Q: What does r2SCAN give for an antimony dopant on a sulfur site (site 1 of 2) in LiHS (space group No. 26) (1 in 8)?
A: The calculated widest DOS gap near the Fermi level EF is 1.964 eV and the calculated energy gap between occupied and unoccupied states is 0.650 eV.

Q: What does HSE06@PBE give for the neutral tantalum vacancy in B-Ta₂O₅ (28-atom cell)?
A: The calculated widest DOS gap near the Fermi level EF is 2.996 eV, the calculated energy gap between occupied and unoccupied states is 2.996 eV, the total spin magnetic moment of the cell is 1 μ_B and the largest atomic spin magnetic moment is 0.277 μ_B.
Experiment gives undoped Ta2O5 (orthorhombic) a band gap of 4.1 eV.

Q: What does HSE06@PBE give for AlB₃N₂P₂ (space group No. 8)?
A: The calculated widest DOS gap near the Fermi level EF is 2.511 eV and the calculated energy gap between occupied and unoccupied states is 2.511 eV.

Task: estimate the PBE0 result for a neutral Sn vacancy (site 2 of 2) in Sn3GeO8 (space group Immm) (24-atom cell) (remark: doubtful).
Answer: calculated widest DOS gap near the Fermi level EF 1.948 eV

Task: estimate the PBE result for S substituting for F in LiF (space group Fm-3m) (1 in 27).
Answer: calculated widest DOS gap near the Fermi level EF 5.911 eV and calculated energy gap between occupied and unoccupied states 0.000 eV
When undoped LiF (NaCl structure, Fm-3m) is measured, the band gap is 13.6 eV.

Q: What does PBE give for an aluminum dopant on a silicon site in a sheet of Si₂CO₂ (1 in 8)?
A: The calculated widest DOS gap near the Fermi level EF is 1.768 eV and the calculated energy gap between occupied and unoccupied states is 0.000 eV.

Q: What does PW91 give for zinc blende GaAs (space group No. 216)?
A: The calculated widest DOS gap near the Fermi level EF is 0.363 eV and the calculated energy gap between occupied and unoccupied states is 0.363 eV.
Experiment gives it a band gap of 1.42 eV (zincblende, 297 K, earlier measurement quoted from literature).

Q: What does PBE give for Cd₆S₅Se (space group No. 156)?
A: The calculated widest DOS gap near the Fermi level EF is 0.739 eV and the calculated energy gap between occupied and unoccupied states is 0.739 eV.